Simulation summary

formula  space group  method  volume [Å³/atom]  experiment
monoclinic Pt2TiS2Se4  Cm  r²SCAN+D3(BJ)  20.9  -
orthorhombic Al2Ga2Sr  Imm2  PET-OMAD-S (machine-learned potential)  20.9  -
orthorhombic Sc2BC2  Fmmm  r²SCAN  11.9  -
Si2GeN4  P21/m  PET-OMat-S (machine-learned potential)  11.3  -
PdNiGe2  P21/m  MACE-MPA-0 (machine-learned potential)  15.1  -
C49 TiSi2  Cmcm  PET-MAD-S 1.6 (machine-learned potential)  14.1  TiSi2 (Fddd): volume = 14.14 Å³/atom (diffraction)
monoclinic PtSnS2Se2  Pm  PBE+D3(BJ)  21.3  -
rhombohedral ordered Cd0.5Zn0.5Te0.75Se0.25  R3m  Stillinger-Weber (force field)  29.4  -
trigonal ordered Hf1.5Ti0.5SiC3  P31m  DFT-LDA  12.7  -
cubic ordered Al0.75Ga0.25N  P-43m  PET-MAD-S 1.6 (machine-learned potential)  10.7  -
indium arsenide  -  GGA-PBE  29.7  volume = 27.79 Å³/atom (diffraction)
trigonal Al2CaSi2  P-3m1  GGA-PBE  21.2  volume = 21.11 Å³/atom (diffraction)
tetragonal ordered Na0.5Li0.5Cl  P4/mmm  PET-OMAD-S+D3(BJ) (machine-learned potential)  18.4  -
tetragonal LaSiGeNbO8  I-4m2  SevenNet-0 (machine-learned potential)  12.6  -
orthorhombic NaO4Cl  Cmcm  GGA-PBEsol  13.5  volume = 13.58 Å³/atom (diffraction)
monoclinic ScSb3SeTe5  Cm  PBE+D3(BJ)  29.2  -